1. Ca₂Mg₂WSb₂O₁₂ (C2/m), temperature: 300: Boltzmann equation in PET-MAD, on a structure that the potential relaxed and DFT didn't average phonon thermal conductivity at 300 K from Boltzmann transport with an ML potential 6.01 W m-1 K-1, largest principal value of the lattice thermal conductivity tensor at 300 K (machine learning interatomic potential, phonon BTE) 8.07 W m-1 K-1, lowest directional lattice thermal conductivity at 300 K from the Boltzmann transport equation with a machine-learning interatomic potential 2.56 W m-1 K-1, κL,max/κL,min at 300 K (MLIP, BTE) 3.16, MLIP-BTE average κ_lat at 300 K with no isotope scattering 6.05 W m-1 K-1, average phonon linewidth-to-frequency ratio at 300 K from the Boltzmann transport equation with a machine-learned interatomic potential 1.9 %
2. chalcopyrite cadmium silicon diarsenide, temperature: 300: Boltzmann equation in PET-OMAD (on a structure that the potential relaxed and DFT didn't) average phonon thermal conductivity at 300 K from Boltzmann transport with an ML potential 6.10 W m-1 K-1, largest principal value of the lattice thermal conductivity tensor at 300 K (machine learning interatomic potential, phonon BTE) 6.20 W m-1 K-1, lowest directional lattice thermal conductivity at 300 K from the Boltzmann transport equation with a machine-learning interatomic potential 5.80 W m-1 K-1, κL,max/κL,min at 300 K (MLIP, BTE) 1.08, MLIP-BTE average κ_lat at 300 K with no isotope scattering 6.20 W m-1 K-1, average phonon linewidth-to-frequency ratio at 300 K from the Boltzmann transport equation with a machine-learned interatomic potential 1.2 %
3. KNaS (P4/nmm), temperature: 300: Boltzmann equation in PET-MAD (on a structure that the potential relaxed and DFT didn't) average phonon thermal conductivity at 300 K from Boltzmann transport with an ML potential 2.50 W m-1 K-1, largest principal value of the lattice thermal conductivity tensor at 300 K (machine learning interatomic potential, phonon BTE) 2.70 W m-1 K-1, lowest directional lattice thermal conductivity at 300 K from the Boltzmann transport equation with a machine-learning interatomic potential 2.10 W m-1 K-1, κL,max/κL,min at 300 K (MLIP, BTE) 1.30, MLIP-BTE average κ_lat at 300 K with no isotope scattering 2.50 W m-1 K-1, average phonon linewidth-to-frequency ratio at 300 K from the Boltzmann transport equation with a machine-learned interatomic potential 3.0 %
4. CaPdPt₂O₆ (Cmmm), temperature: 300: Boltzmann equation in PET-MAD, on a structure that the potential relaxed and DFT didn't average phonon thermal conductivity at 300 K from Boltzmann transport with an ML potential 43.53 W m-1 K-1, largest principal value of the lattice thermal conductivity tensor at 300 K (machine learning interatomic potential, phonon BTE) 59.89 W m-1 K-1, lowest directional lattice thermal conductivity at 300 K from the Boltzmann transport equation with a machine-learning interatomic potential 30.22 W m-1 K-1, κL,max/κL,min at 300 K (MLIP, BTE) 1.98, MLIP-BTE average κ_lat at 300 K with no isotope scattering 44.58 W m-1 K-1, average phonon linewidth-to-frequency ratio at 300 K from the Boltzmann transport equation with a machine-learned interatomic potential 0.6 %
5. ZrNiSi (F-43m), temperature: 300: Boltzmann equation in PET-OMat, on a structure that the potential relaxed and DFT didn't average phonon thermal conductivity at 300 K from Boltzmann transport with an ML potential 23.62 W m-1 K-1, largest principal value of the lattice thermal conductivity tensor at 300 K (machine learning interatomic potential, phonon BTE) 23.62 W m-1 K-1, lowest directional lattice thermal conductivity at 300 K from the Boltzmann transport equation with a machine-learning interatomic potential 23.62 W m-1 K-1, κL,max/κL,min at 300 K (MLIP, BTE) 1.00, MLIP-BTE average κ_lat at 300 K with no isotope scattering 25.35 W m-1 K-1, average phonon linewidth-to-frequency ratio at 300 K from the Boltzmann transport equation with a machine-learned interatomic potential 0.5 %
6. HgZrTeO₆ (P312), temperature: 300: Boltzmann equation in PET-OMAD (on a structure that the potential relaxed and DFT didn't) average phonon thermal conductivity at 300 K from Boltzmann transport with an ML potential 2.20 W m-1 K-1, largest principal value of the lattice thermal conductivity tensor at 300 K (machine learning interatomic potential, phonon BTE) 2.40 W m-1 K-1, lowest directional lattice thermal conductivity at 300 K from the Boltzmann transport equation with a machine-learning interatomic potential 1.90 W m-1 K-1, κL,max/κL,min at 300 K (MLIP, BTE) 1.27, MLIP-BTE average κ_lat at 300 K with no isotope scattering 2.20 W m-1 K-1, average phonon linewidth-to-frequency ratio at 300 K from the Boltzmann transport equation with a machine-learned interatomic potential 2.6 %
7. NiP₂ (nickel diphosphide) (Pnnm), temperature: 300: Boltzmann equation in PET-OMat, on a structure that the potential relaxed and DFT didn't average phonon thermal conductivity at 300 K from Boltzmann transport with an ML potential 48.84 W m-1 K-1, largest principal value of the lattice thermal conductivity tensor at 300 K (machine learning interatomic potential, phonon BTE) 50.98 W m-1 K-1, lowest directional lattice thermal conductivity at 300 K from the Boltzmann transport equation with a machine-learning interatomic potential 45.63 W m-1 K-1, κL,max/κL,min at 300 K (MLIP, BTE) 1.12, MLIP-BTE average κ_lat at 300 K with no isotope scattering 51.73 W m-1 K-1, average phonon linewidth-to-frequency ratio at 300 K from the Boltzmann transport equation with a machine-learned interatomic potential 0.3 %
8. Rb₃BiO₄ (R3c), temperature: 300: Boltzmann equation in PET-MAD, on a structure that the potential relaxed and DFT didn't average phonon thermal conductivity at 300 K from Boltzmann transport with an ML potential 0.85 W m-1 K-1, largest principal value of the lattice thermal conductivity tensor at 300 K (machine learning interatomic potential, phonon BTE) 0.86 W m-1 K-1, lowest directional lattice thermal conductivity at 300 K from the Boltzmann transport equation with a machine-learning interatomic potential 0.84 W m-1 K-1, κL,max/κL,min at 300 K (MLIP, BTE) 1.03, MLIP-BTE average κ_lat at 300 K with no isotope scattering 0.86 W m-1 K-1, average phonon linewidth-to-frequency ratio at 300 K from the Boltzmann transport equation with a machine-learned interatomic potential 7.7 %
9. Li₃Y₂N₃ (R-3m), temperature: 300: Boltzmann equation in PET-MAD, on a structure that the potential relaxed and DFT didn't average phonon thermal conductivity at 300 K from Boltzmann transport with an ML potential 3.85 W m-1 K-1, largest principal value of the lattice thermal conductivity tensor at 300 K (machine learning interatomic potential, phonon BTE) 4.26 W m-1 K-1, lowest directional lattice thermal conductivity at 300 K from the Boltzmann transport equation with a machine-learning interatomic potential 3.03 W m-1 K-1, κL,max/κL,min at 300 K (MLIP, BTE) 1.41, MLIP-BTE average κ_lat at 300 K with no isotope scattering 3.86 W m-1 K-1, average phonon linewidth-to-frequency ratio at 300 K from the Boltzmann transport equation with a machine-learned interatomic potential 5.3 %
10. CuAlSi₂As₄ (I-4), temperature: 300: Boltzmann equation in PET-MAD (on a structure that the potential relaxed and DFT didn't) average phonon thermal conductivity at 300 K from Boltzmann transport with an ML potential 23.10 W m-1 K-1, largest principal value of the lattice thermal conductivity tensor at 300 K (machine learning interatomic potential, phonon BTE) 23.80 W m-1 K-1, lowest directional lattice thermal conductivity at 300 K from the Boltzmann transport equation with a machine-learning interatomic potential 21.6 W m-1 K-1, κL,max/κL,min at 300 K (MLIP, BTE) 1.10, MLIP-BTE average κ_lat at 300 K with no isotope scattering 23.40 W m-1 K-1, average phonon linewidth-to-frequency ratio at 300 K from the Boltzmann transport equation with a machine-learned interatomic potential 0.6 %
11. CsGaS₃ (P-1), temperature: 300: Boltzmann equation in PET-MAD, on a structure that the potential relaxed and DFT didn't average phonon thermal conductivity at 300 K from Boltzmann transport with an ML potential 0.58 W m-1 K-1, largest principal value of the lattice thermal conductivity tensor at 300 K (machine learning interatomic potential, phonon BTE) 1.08 W m-1 K-1, lowest directional lattice thermal conductivity at 300 K from the Boltzmann transport equation with a machine-learning interatomic potential 0.29 W m-1 K-1, κL,max/κL,min at 300 K (MLIP, BTE) 3.73, MLIP-BTE average κ_lat at 300 K with no isotope scattering 0.59 W m-1 K-1, average phonon linewidth-to-frequency ratio at 300 K from the Boltzmann transport equation with a machine-learned interatomic potential 6.2 %
12. IrSbS (P2₁/c), temperature: 300: Boltzmann equation in PET-MAD, on a structure that the potential relaxed and DFT didn't average phonon thermal conductivity at 300 K from Boltzmann transport with an ML potential 27.95 W m-1 K-1, largest principal value of the lattice thermal conductivity tensor at 300 K (machine learning interatomic potential, phonon BTE) 29.49 W m-1 K-1, lowest directional lattice thermal conductivity at 300 K from the Boltzmann transport equation with a machine-learning interatomic potential 25.46 W m-1 K-1, κL,max/κL,min at 300 K (MLIP, BTE) 1.16, MLIP-BTE average κ_lat at 300 K with no isotope scattering 28.43 W m-1 K-1, average phonon linewidth-to-frequency ratio at 300 K from the Boltzmann transport equation with a machine-learned interatomic potential 0.2 %
13. ZnCoRhO₄ (Imma), temperature: 300: Boltzmann equation in PET-MAD, on a structure that the potential relaxed and DFT didn't average phonon thermal conductivity at 300 K from Boltzmann transport with an ML potential 43.54 W m-1 K-1, largest principal value of the lattice thermal conductivity tensor at 300 K (machine learning interatomic potential, phonon BTE) 45.46 W m-1 K-1, lowest directional lattice thermal conductivity at 300 K from the Boltzmann transport equation with a machine-learning interatomic potential 41.66 W m-1 K-1, κL,max/κL,min at 300 K (MLIP, BTE) 1.09, MLIP-BTE average κ_lat at 300 K with no isotope scattering 44.88 W m-1 K-1, average phonon linewidth-to-frequency ratio at 300 K from the Boltzmann transport equation with a machine-learned interatomic potential 0.4 %
14. O3-NaRhO2 (R-3m), temperature: 300: Boltzmann equation in PET-MAD (on a structure that the potential relaxed and DFT didn't) average phonon thermal conductivity at 300 K from Boltzmann transport with an ML potential 37.50 W m-1 K-1, largest principal value of the lattice thermal conductivity tensor at 300 K (machine learning interatomic potential, phonon BTE) 51.20 W m-1 K-1, lowest directional lattice thermal conductivity at 300 K from the Boltzmann transport equation with a machine-learning interatomic potential 10.3 W m-1 K-1, κL,max/κL,min at 300 K (MLIP, BTE) 4.94, MLIP-BTE average κ_lat at 300 K with no isotope scattering 37.60 W m-1 K-1, average phonon linewidth-to-frequency ratio at 300 K from the Boltzmann transport equation with a machine-learned interatomic potential 1.2 %
15. Ti₂Os₃Sb₂ (R3m), temperature: 300: Boltzmann equation in PET-MAD, on a structure that the potential relaxed and DFT didn't average phonon thermal conductivity at 300 K from Boltzmann transport with an ML potential 9.82 W m-1 K-1, largest principal value of the lattice thermal conductivity tensor at 300 K (machine learning interatomic potential, phonon BTE) 10.80 W m-1 K-1, lowest directional lattice thermal conductivity at 300 K from the Boltzmann transport equation with a machine-learning interatomic potential 7.86 W m-1 K-1, κL,max/κL,min at 300 K (MLIP, BTE) 1.37, MLIP-BTE average κ_lat at 300 K with no isotope scattering 9.94 W m-1 K-1, average phonon linewidth-to-frequency ratio at 300 K from the Boltzmann transport equation with a machine-learned interatomic potential 0.6 %
16. TbCuTe2 (P21/c), temperature: 300: Boltzmann equation in PET-OMat, on a structure that the potential relaxed and DFT didn't average phonon thermal conductivity at 300 K from Boltzmann transport with an ML potential 0.95 W m-1 K-1, largest principal value of the lattice thermal conductivity tensor at 300 K (machine learning interatomic potential, phonon BTE) 1.25 W m-1 K-1, lowest directional lattice thermal conductivity at 300 K from the Boltzmann transport equation with a machine-learning interatomic potential 0.72 W m-1 K-1, κL,max/κL,min at 300 K (MLIP, BTE) 1.73, MLIP-BTE average κ_lat at 300 K with no isotope scattering 0.95 W m-1 K-1, average phonon linewidth-to-frequency ratio at 300 K from the Boltzmann transport equation with a machine-learned interatomic potential 4.5 %
17. AgY₃SiSe₄S₃ (P6₃), temperature: 300: Boltzmann equation in PET-MAD, on a structure that the potential relaxed and DFT didn't average phonon thermal conductivity at 300 K from Boltzmann transport with an ML potential 1.09 W m-1 K-1, largest principal value of the lattice thermal conductivity tensor at 300 K (machine learning interatomic potential, phonon BTE) 1.44 W m-1 K-1, lowest directional lattice thermal conductivity at 300 K from the Boltzmann transport equation with a machine-learning interatomic potential 0.92 W m-1 K-1, κL,max/κL,min at 300 K (MLIP, BTE) 1.57, MLIP-BTE average κ_lat at 300 K with no isotope scattering 1.14 W m-1 K-1, average phonon linewidth-to-frequency ratio at 300 K from the Boltzmann transport equation with a machine-learned interatomic potential 2.5 %
18. YVO₄ (yttrium vanadate) (I4₁/amd), temperature: 300: Boltzmann equation in PET-OMat (on a structure that the potential relaxed and DFT didn't) average phonon thermal conductivity at 300 K from Boltzmann transport with an ML potential 7.00 W m-1 K-1, largest principal value of the lattice thermal conductivity tensor at 300 K (machine learning interatomic potential, phonon BTE) 9.50 W m-1 K-1, lowest directional lattice thermal conductivity at 300 K from the Boltzmann transport equation with a machine-learning interatomic potential 5.70 W m-1 K-1, κL,max/κL,min at 300 K (MLIP, BTE) 1.65, MLIP-BTE average κ_lat at 300 K with no isotope scattering 7.00 W m-1 K-1, average phonon linewidth-to-frequency ratio at 300 K from the Boltzmann transport equation with a machine-learned interatomic potential 2.2 %; vs experiment: thermal conductivity 9.5 W/(m K) (single crystal, along c, undoped, approximate literature average)
19. YCuO2 (P63/mmc), temperature: 300: Boltzmann equation in PET-MAD, on a structure that the potential relaxed and DFT didn't average phonon thermal conductivity at 300 K from Boltzmann transport with an ML potential 23.11 W m-1 K-1, largest principal value of the lattice thermal conductivity tensor at 300 K (machine learning interatomic potential, phonon BTE) 27.22 W m-1 K-1, lowest directional lattice thermal conductivity at 300 K from the Boltzmann transport equation with a machine-learning interatomic potential 21.05 W m-1 K-1, κL,max/κL,min at 300 K (MLIP, BTE) 1.29, MLIP-BTE average κ_lat at 300 K with no isotope scattering 23.41 W m-1 K-1, average phonon linewidth-to-frequency ratio at 300 K from the Boltzmann transport equation with a machine-learned interatomic potential 1.7 %
20. Cs2UO4 (I4/mmm), temperature: 300: Boltzmann equation in PET-OMat, on a structure that the potential relaxed and DFT didn't average phonon thermal conductivity at 300 K from Boltzmann transport with an ML potential 3.29 W m-1 K-1, largest principal value of the lattice thermal conductivity tensor at 300 K (machine learning interatomic potential, phonon BTE) 4.52 W m-1 K-1, lowest directional lattice thermal conductivity at 300 K from the Boltzmann transport equation with a machine-learning interatomic potential 0.85 W m-1 K-1, κL,max/κL,min at 300 K (MLIP, BTE) 5.32, MLIP-BTE average κ_lat at 300 K with no isotope scattering 3.31 W m-1 K-1, average phonon linewidth-to-frequency ratio at 300 K from the Boltzmann transport equation with a machine-learned interatomic potential 3.4 %
21. SrSc₂S₄ (Cmcm), temperature: 300: Boltzmann equation in PET-MAD, on a structure that the potential relaxed and DFT didn't average phonon thermal conductivity at 300 K from Boltzmann transport with an ML potential 2.85 W m-1 K-1, largest principal value of the lattice thermal conductivity tensor at 300 K (machine learning interatomic potential, phonon BTE) 4.03 W m-1 K-1, lowest directional lattice thermal conductivity at 300 K from the Boltzmann transport equation with a machine-learning interatomic potential 2.13 W m-1 K-1, κL,max/κL,min at 300 K (MLIP, BTE) 1.89, MLIP-BTE average κ_lat at 300 K with no isotope scattering 2.87 W m-1 K-1, average phonon linewidth-to-frequency ratio at 300 K from the Boltzmann transport equation with a machine-learned interatomic potential 2.1 %
22. Ce2SbON (Cmme), temperature: 300: Boltzmann equation in PET-OMat, on a structure that the potential relaxed and DFT didn't average phonon thermal conductivity at 300 K from Boltzmann transport with an ML potential 4.74 W m-1 K-1, largest principal value of the lattice thermal conductivity tensor at 300 K (machine learning interatomic potential, phonon BTE) 7.09 W m-1 K-1, lowest directional lattice thermal conductivity at 300 K from the Boltzmann transport equation with a machine-learning interatomic potential 1.50 W m-1 K-1, κL,max/κL,min at 300 K (MLIP, BTE) 4.71, MLIP-BTE average κ_lat at 300 K with no isotope scattering 4.77 W m-1 K-1, average phonon linewidth-to-frequency ratio at 300 K from the Boltzmann transport equation with a machine-learned interatomic potential 1.8 %
23. NaLaS₂ (sodium lanthanum disulfide) (R-3m), temperature: 300: Boltzmann equation in PET-MAD, on a structure that the potential relaxed and DFT didn't average phonon thermal conductivity at 300 K from Boltzmann transport with an ML potential 2.82 W m-1 K-1, largest principal value of the lattice thermal conductivity tensor at 300 K (machine learning interatomic potential, phonon BTE) 3.40 W m-1 K-1, lowest directional lattice thermal conductivity at 300 K from the Boltzmann transport equation with a machine-learning interatomic potential 1.65 W m-1 K-1, κL,max/κL,min at 300 K (MLIP, BTE) 2.06, MLIP-BTE average κ_lat at 300 K with no isotope scattering 2.82 W m-1 K-1, average phonon linewidth-to-frequency ratio at 300 K from the Boltzmann transport equation with a machine-learned interatomic potential 3.0 %
24. Ba₃GeO (Pnma), temperature: 300: Boltzmann equation in PET-MAD, on a structure that the potential relaxed and DFT didn't average phonon thermal conductivity at 300 K from Boltzmann transport with an ML potential 1.14 W m-1 K-1, largest principal value of the lattice thermal conductivity tensor at 300 K (machine learning interatomic potential, phonon BTE) 1.25 W m-1 K-1, lowest directional lattice thermal conductivity at 300 K from the Boltzmann transport equation with a machine-learning interatomic potential 1.04 W m-1 K-1, κL,max/κL,min at 300 K (MLIP, BTE) 1.21, MLIP-BTE average κ_lat at 300 K with no isotope scattering 1.14 W m-1 K-1, average phonon linewidth-to-frequency ratio at 300 K from the Boltzmann transport equation with a machine-learned interatomic potential 5.5 %; vs experiment: thermal conductivity 0.77 W/(m K) (polycrystal, 80.4% dense, 300 K, less the electrons' part, laser flash)
25. CaIn₂Te₄ (Cccm), temperature: 300: Boltzmann equation in PET-MAD, on a structure that the potential relaxed and DFT didn't average phonon thermal conductivity at 300 K from Boltzmann transport with an ML potential 0.54 W m-1 K-1, largest principal value of the lattice thermal conductivity tensor at 300 K (machine learning interatomic potential, phonon BTE) 0.75 W m-1 K-1, lowest directional lattice thermal conductivity at 300 K from the Boltzmann transport equation with a machine-learning interatomic potential 0.41 W m-1 K-1, κL,max/κL,min at 300 K (MLIP, BTE) 1.81, MLIP-BTE average κ_lat at 300 K with no isotope scattering 0.54 W m-1 K-1, average phonon linewidth-to-frequency ratio at 300 K from the Boltzmann transport equation with a machine-learned interatomic potential 5.6 %
26. SrCu₂O₂ (I4₁/amd), temperature: 300: Boltzmann equation in PET-MAD, on a structure that the potential relaxed and DFT didn't average phonon thermal conductivity at 300 K from Boltzmann transport with an ML potential 2.10 W m-1 K-1, largest principal value of the lattice thermal conductivity tensor at 300 K (machine learning interatomic potential, phonon BTE) 2.31 W m-1 K-1, lowest directional lattice thermal conductivity at 300 K from the Boltzmann transport equation with a machine-learning interatomic potential 2.00 W m-1 K-1, κL,max/κL,min at 300 K (MLIP, BTE) 1.16, MLIP-BTE average κ_lat at 300 K with no isotope scattering 2.11 W m-1 K-1, average phonon linewidth-to-frequency ratio at 300 K from the Boltzmann transport equation with a machine-learned interatomic potential 7.6 %
27. CaPtRh2O6 (Cmcm), temperature: 300: Boltzmann equation in PET-MAD, on a structure that the potential relaxed and DFT didn't average phonon thermal conductivity at 300 K from Boltzmann transport with an ML potential 24.49 W m-1 K-1, largest principal value of the lattice thermal conductivity tensor at 300 K (machine learning interatomic potential, phonon BTE) 37.21 W m-1 K-1, lowest directional lattice thermal conductivity at 300 K from the Boltzmann transport equation with a machine-learning interatomic potential 4.94 W m-1 K-1, κL,max/κL,min at 300 K (MLIP, BTE) 7.54, MLIP-BTE average κ_lat at 300 K with no isotope scattering 24.71 W m-1 K-1, average phonon linewidth-to-frequency ratio at 300 K from the Boltzmann transport equation with a machine-learned interatomic potential 0.7 %
28. CeThN₂Se (P3m1), temperature: 300: Boltzmann equation in PET-OMat, on a structure that the potential relaxed and DFT didn't average phonon thermal conductivity at 300 K from Boltzmann transport with an ML potential 9.76 W m-1 K-1, largest principal value of the lattice thermal conductivity tensor at 300 K (machine learning interatomic potential, phonon BTE) 11.62 W m-1 K-1, lowest directional lattice thermal conductivity at 300 K from the Boltzmann transport equation with a machine-learning interatomic potential 6.04 W m-1 K-1, κL,max/κL,min at 300 K (MLIP, BTE) 1.92, MLIP-BTE average κ_lat at 300 K with no isotope scattering 9.88 W m-1 K-1, average phonon linewidth-to-frequency ratio at 300 K from the Boltzmann transport equation with a machine-learned interatomic potential 1.4 %
29. cotunnite-type barium chlorobromide, temperature: 300: Boltzmann equation in PET-MAD, on a structure that the potential relaxed and DFT didn't average phonon thermal conductivity at 300 K from Boltzmann transport with an ML potential 1.10 W m-1 K-1, largest principal value of the lattice thermal conductivity tensor at 300 K (machine learning interatomic potential, phonon BTE) 1.17 W m-1 K-1, lowest directional lattice thermal conductivity at 300 K from the Boltzmann transport equation with a machine-learning interatomic potential 1.00 W m-1 K-1, κL,max/κL,min at 300 K (MLIP, BTE) 1.16, MLIP-BTE average κ_lat at 300 K with no isotope scattering 1.11 W m-1 K-1, average phonon linewidth-to-frequency ratio at 300 K from the Boltzmann transport equation with a machine-learned interatomic potential 3.2 %
30. La₂O₂Te (lanthanum oxytelluride) (I4/mmm), temperature: 300: Boltzmann equation in PET-MAD, on a structure that the potential relaxed and DFT didn't average phonon thermal conductivity at 300 K from Boltzmann transport with an ML potential 9.12 W m-1 K-1, largest principal value of the lattice thermal conductivity tensor at 300 K (machine learning interatomic potential, phonon BTE) 11.04 W m-1 K-1, lowest directional lattice thermal conductivity at 300 K from the Boltzmann transport equation with a machine-learning interatomic potential 5.28 W m-1 K-1, κL,max/κL,min at 300 K (MLIP, BTE) 2.09, MLIP-BTE average κ_lat at 300 K with no isotope scattering 9.30 W m-1 K-1, average phonon linewidth-to-frequency ratio at 300 K from the Boltzmann transport equation with a machine-learned interatomic potential 1.4 %
31. BaAl₂F₈ (C2/m), temperature: 300: Boltzmann equation in PET-OMAD (on a structure that the potential relaxed and DFT didn't) average phonon thermal conductivity at 300 K from Boltzmann transport with an ML potential 2.20 W m-1 K-1, largest principal value of the lattice thermal conductivity tensor at 300 K (machine learning interatomic potential, phonon BTE) 3.00 W m-1 K-1, lowest directional lattice thermal conductivity at 300 K from the Boltzmann transport equation with a machine-learning interatomic potential 0.80 W m-1 K-1, κL,max/κL,min at 300 K (MLIP, BTE) 3.55, MLIP-BTE average κ_lat at 300 K with no isotope scattering 2.20 W m-1 K-1, average phonon linewidth-to-frequency ratio at 300 K from the Boltzmann transport equation with a machine-learned interatomic potential 6.7 %
32. K₄ZnO₂S (Cmmm), temperature: 300: Boltzmann equation in PET-MAD (on a structure that the potential relaxed and DFT didn't) average phonon thermal conductivity at 300 K from Boltzmann transport with an ML potential 1.50 W m-1 K-1, largest principal value of the lattice thermal conductivity tensor at 300 K (machine learning interatomic potential, phonon BTE) 1.50 W m-1 K-1, lowest directional lattice thermal conductivity at 300 K from the Boltzmann transport equation with a machine-learning interatomic potential 1.40 W m-1 K-1, κL,max/κL,min at 300 K (MLIP, BTE) 1.08, MLIP-BTE average κ_lat at 300 K with no isotope scattering 1.50 W m-1 K-1, average phonon linewidth-to-frequency ratio at 300 K from the Boltzmann transport equation with a machine-learned interatomic potential 5.8 %